Simulation summary

With r2SCAN+rVV10, we obtain for Si2Ti2Zr (P4/mbm) (-3% uniaxial strain parallel to [001]) a density of states within about 0.2 eV of the Fermi level of 0.722 states/eV per atom. With PBEsol+DMFT, we obtain for Mn2Sc (Fd-3m) a largest lasting moment of a d shell in the paramagnet of 0.651 μB, a largest instantaneous moment of a d shell of 2.163 μB and a mass enhancement of the quasiparticles of 1.709. With r2SCAN, we obtain for PdSe2 (Pa-3) (at 10 GPa) a lattice constant a of 6.057 Å, a density of 7.902 g/cm³, a mean distance to the nearest neighbour of 2.431 Å, a shortest distance from Pd to its first shell of neighbours of 2.535 Å, a longest distance from Pd to its first shell of neighbours of 2.535 Å and a change in volume of -8.387 %. When PdSe2 (distorted pyrite-type orthorhombic, Pbca) at ambient pressure is measured, the density is 6.77 g/cm³. With r2SCAN+D3(BJ), we obtain for Ga2S2Te (R-3m) (-1% (0001) biaxial strain) a lattice constant a of 3.607 Å, a lattice constant c of 28.15 Å, a density of 5.202 g/cm³, a mean distance to the nearest neighbour of 2.472 Å, a shortest distance from Ga to its first shell of neighbours of 2.354 Å and a longest distance from Ga to its first shell of neighbours of 2.354 Å. Calculations on ordered Cs0.75K0.25O2 (C2) with PBEsol yield a density of 3.878 g/cm³, a mean distance to the nearest neighbour of 1.821 Å, a lattice constant a of 15.13 Å, a lattice constant b of 4.575 Å, a lattice constant c of 7.150 Å and a β of the conventional cell of 101.7 °. With PET-OMat-S+D3(BJ) (machine-learned potential), we obtain for AsITe (P2_1/m) (+2.4% (100) biaxial strain) a volume of 33 Å³ per atom. Calculations on ordered AgCl0.5I0.5 (P3m1) (+1.5% uniaxial deformation along [11-20], cell otherwise fixed) with PBEsol yield a mean distance to the nearest neighbour of 2.630 Å, a shortest distance from Ag to its first shell of neighbours of 2.563 Å and a longest distance from Ag to its first shell of neighbours of 2.788 Å. Calculations on AgCu2Sn4 (R-3m) with PET-OMat-S (machine-learned potential) yield a shear modulus (Hill average) of 17.83 GPa, a Young's modulus (Hill average) of 48.67 GPa, an elastic constant C11 of 83.31 GPa, an elastic constant C12 of 54.27 GPa, an elastic constant C13 of 45.09 GPa and an elastic constant C33 of 85.26 GPa. With PET-MAD-S 1.6 (machine-learned potential), we obtain for La4PSe3 (I4/mmm) an elastic constant C44 of 19.92 GPa, a Poisson's ratio (Hill average) of 0.278, a longitudinal speed of sound in a polycrystal of 4.410 km/s, a transverse speed of sound in a polycrystal of 2.445 km/s and an elastic Debye temperature of 266.5 K. Calculations on BaSrIn2 (R3m) with WC yield a bulk modulus of 22 GPa. With r2SCAN, we obtain for Ti5Ru7 (P-3m1) (remark: doubtful: it includes the strain energy of another functional's geometry) a formation energy of -0.3 eV per atom. With optB86b-vdW, we obtain for Fe7Pt (I4/mmm) a theoretical band gap of 0.0 eV. With GAM, we obtain for Co5Ge3 (Cmmm) (+2.4% biaxial strain in the (010) plane) a density of states within about 0.2 eV of the Fermi level of 0.947 states/eV per atom, a spin polarisation near the Fermi level of -42.47 % and a largest spin moment on one atom of 1.246 μB. Calculations on CoNb2Ni3 (R-3m) with MACE-MPA-0 (machine-learned potential) yield a bulk modulus of 220 GPa. With PET-MAD-S 1.6 (machine-learned potential), we obtain for LaNO2Ti (I2_12_12_1) (+3% (001) biaxial strain) an energy relative to the unstrained cell of 23.88 meV/atom and a mean in-plane stress, positive in tension of 9.898 GPa. Calculations on Al2FeRh (P4/mmm) (fixed FeCoAl2 cell) with PBEsol+SOC yield a magnetic moment of 0.1 μB per atom. Calculations on Al2Ga3P4Sb (R3m) with PBEsol yield a volume of 22 Å³ per atom. With r2SCAN+D3(BJ), we obtain for Li2N2C2SO (Pm) an electron effective mass of 1.61 electron masses. With MS2, we obtain for MgTlAlTe4 (I-4) a theoretical smallest direct gap of 1.043 eV. With r2SCAN, we obtain for AsTeU (P4/nmm) (+1.5% (001) biaxial strain) a magnetic moment of 0.9 μB per atom. When unstrained AsTeU (I4/mmm) is measured, the saturation moment per atom is 0.43 μB (magnetization). Calculations on Ge3NiS4 (Pmmm) (fixed SnGe3S4 cell) with MS2 yield a density of states within about 0.2 eV of the Fermi level of 0.162 states/eV per atom, a spin polarisation near the Fermi level of -60.61 % and a largest spin moment on one atom of 1.493 μB. With rev-vdW-DF2, we obtain for WSe2 (tungsten(IV) selenide) (R-3m) a volume of 20 Å³ per atom. As measured, WSe2 (P63/mmc) has a volume of 20.15 Å³/atom (diffraction). Calculations on Mo2Nb3W2 (R-3m) with r2SCAN+rVV10 yield a density of states within about 0.2 eV of the Fermi level of 0.502 states/eV per atom. Calculations on C5H4F2OS2 (C2/c) with SevenNet-0+D3(BJ) (machine-learned potential) (remark: without LO-TO splitting) yield a highest zone-center phonon of 3147 cm⁻¹.